First-principles data

GGA-PBEsol run on tetragonal In2Ba2O5 (No. 121) finished: V/N = 17.1 Å^3/atom; vs expt.: In2Ba2O5 (Ima2): volume = 16.97 Å³/atom (diffraction)
r²SCAN run on monoclinic Zn4CuAg (No. 12) finished: V/N = 14.0 Å^3/atom
PET-OMat-S (machine-learned potential) run on rhombohedral Al5AsSb4 (No. 160), uniaxial strain ∥ [1-100]: +2% finished: V/N = 29.1 Å^3/atom
BEEF-vdW run on orthorhombic IrRu (No. 51) finished: V/N = 14.3 Å^3/atom
GGA-PBEsol run on tetragonal Fe2CrCSn (No. 123), uniaxial strain ∥ [001]: -3% finished: V/N = 11.2 Å^3/atom
r²SCAN run on orthorhombic AuPtCoMn (No. 47) (remark: not the ground state) finished: V/N = 14.8 Å^3/atom
r²SCAN run on tetragonal Be4CsP3 (No. 123) finished: V/N = 17.1 Å^3/atom
MS0 run on rhombohedral BiSrBaBr (No. 166) finished: V/N = 42.7 Å^3/atom
PET-OMAD-S (machine-learned potential) run on NbZr2CN2 (Imm2) finished: V/N = 11.6 Å^3/atom
HSE run on AgNi2VS4 (P-42m), -1.2% uniaxial strain along [110] finished: V/N = 22.0 Å^3/atom
r2SCANh run on ZnAl2SiN4 (Pm) finished: V/N = 10.3 Å^3/atom
PET-OMAD-S (machine-learned potential) run on orthorhombic YLaO3 (No. 62), P = 9 GPa finished: V/N = 14.3 Å^3/atom
GGA-PBEsol run on rhombohedral CoO (No. 160) finished: V/N = 10.6 Å^3/atom; vs expt.: CoO (Fm-3m): volume = 9.65 Å³/atom (diffraction)
r²SCAN run on tetragonal Ni2PdHfGe2 (No. 99), (001) biaxial strain, ε = +2% finished: V/N = 14.9 Å^3/atom
r²SCAN run on antiperovskite SnSr3O, (001) biaxial strain, ε = -1.2% finished: V/N = 26.8 Å^3/atom
LDA run on cristobalite-type GeO2 (No. 92) finished: V/N = 13.8 Å^3/atom; vs expt.: GeO2 (P42/mnm): volume = 9.23 Å³/atom (diffraction)